triclinic WO3: calculated and measured properties

Band gap: calculated: DD-RSH-CAM with spin-orbit coupling 3.93 eV; G0W0@r2SCAN 3.35 eV; r2SCANh 2.86 eV; DFT-PBEsol 1.39 eV; GW (G0W0@HSE06) 3.50 eV; an optimally tuned hybrid with spin-orbit coupling 3.32 eV; r2SCAN+rVV10 2.27 eV; DFT (LDA) 1.26 eV; GW (G0W0@r2SCAN) 3.21 eV; r2SCAN+U 2.24 eV; DFT-HSE06 2.99 eV; DFT-r2SCAN 2.11 eV | experiment: 2.6 eV (δ (triclinic), before transition to ε phase near -40 C); 2.75 eV (triclinic delta); 2.59 eV (triclinic, powder, UV-Vis diffuse reflectance)
Volume: calculated: DFT-PBEsol 13.71 Å³/atom; r2SCAN+U 13.33 Å³/atom; r2SCANh 13.35 Å³/atom; PET-MAD-S 1.6 (machine-learned potential) 13.51 Å³/atom; r2SCAN+rVV10 12.79 Å³/atom; DFT-r2SCAN 13.38 Å³/atom | experiment: 13.19 Å³/atom (diffraction)
Density: calculated: DFT-PBEsol 7.021 g/cm³; r2SCANh 7.21 g/cm³; r2SCAN+U 7.22 g/cm³; DFT-r2SCAN 7.19 g/cm³; r2SCAN+rVV10 7.52 g/cm³ | experiment: 7.16 g/cm³ (triclinic); 7.27 g/cm³ (triclinic, calculated from X-ray cell, X-ray powder diffraction)
Formation energy: calculated: r2SCAN+U -2.201 eV/atom; r2SCAN+rVV10 -2.333 eV/atom; DFT-PBEsol -2.211 eV/atom; r2SCANh -2.274 eV/atom; DFT-r2SCAN -2.313 eV/atom | experiment: -843 kJ/mol, or -2.18 eV/atom (formation enthalpy, triclinic)
Cohesive energy: calculated: r2SCAN+rVV10 6.57 eV/atom; DFT-r2SCAN 6.44 eV/atom | experiment: 6.3084 eV per atom (triclinic, 0 K)